Calculated properties

Eu2Fe15Ga2C3 (R-3m) by PBE+U → formation energy from the elements 0.00 eV/atom
SnGe2Te3 (P-3m1) by HSEsol → computed smallest valence-to-conduction band gap at the same k-point 0.312 eV
SrCaIr3O8 (R3m) by r²SCAN (remark: doubtful: the average over energy may be far from the value at the Fermi level itself, and can even change the other way) → electronic DOS in a window of about ±0.4 eV centered on the Fermi energy 0.444 states/eV per atom
Cu2In3Sn (Amm2), 3 GPa by r²SCAN → relative change in volume ΔV/V_0 -4.491 %
scandium trichloride (R-3), biaxial ε_∥ = +4.5%, (0001) plane by r²SCAN+rVV10 (remark: without LO-TO splitting) → highest-frequency Γ mode without LO–TO splitting 333 cm⁻¹
Ta3NbSe16I2 (F222), -1% [001] uniaxial strain by PET-OMat-S+D3(BJ) (machine-learned potential) → average volume per atom 25.1 Å³ per atom
Na2HCl (R-3m), +1% biaxial strain in the (10-10) plane, other dimensions held by HSE06@PBE → computed electronic band gap 4.93 eV
PrCo7O12 (Immm) by PBE+U → lattice constant a 7.201 angstrom, lattice parameter b 7.202 angstrom, unit-cell edge length c 7.221 angstrom
CaMgS2 (P4/mmm) by r²SCAN → density ρ 2.590 g/cm³, mean NN distance 2.741 angstrom, lattice constant a 3.877 angstrom, unit-cell edge length c 5.482 angstrom, mean bond length between the Ca site and its 6 nearest neighbours 2.741 angstrom
Ag2AlInTe4 (I-4), +1.6% biaxial strain in the (001) plane by PBE → average volume per atom 33.3 Å³ per atom
zinc-blende carborundum, +0.75% [110] uniaxial strain by PBE → reciprocal of the direction-averaged inverse hole effective mass 0.486 m₀, strain energy 0.639 meV per atom, uniaxial stress (+ tensile, − compressive) 3.302 GPa [observed: unstrained SiC (3C, F-43m): hole mass = 0.45 m_e]
hexagonal La2O3 (P-3m1), +1.5% biaxial strain in the (10-10) plane by r²SCAN+D4 → average volume per atom 16.5 Å³ per atom [observed: unstrained La2O3 (Ia-3): volume = 18.62 Å³/atom (diffraction)]
arsenic sulfoiodide (Pnma), biaxial ε_∥ = -2%, (001) plane by PBE0@PBE → computed smallest valence-to-conduction band gap at the same k-point 2.914 eV
ordered InSb0.6As0.4 (I-4m2), under biaxial strain of -2.25% in the (001) plane, other dimensions fixed by PBE → mean NN distance 2.732 angstrom, shortest Sb–neighbor distance in the first coordination shell 2.805 angstrom, maximum first-shell bond length around antimony 2.807 angstrom
InGa2Al3N6 (Cm) by HSE06+D3(BJ)-ATM → computed electronic band gap 3.24 eV
B2 cobalt monoaluminide (Pm-3m), biaxial ε_∥ = +1%, (001) plane by WC → electronic DOS in a window of about ±0.2 eV centered on the Fermi energy 0.450 states/eV per atom, Fermi-surface average of v_F 2.773 10⁵ m/s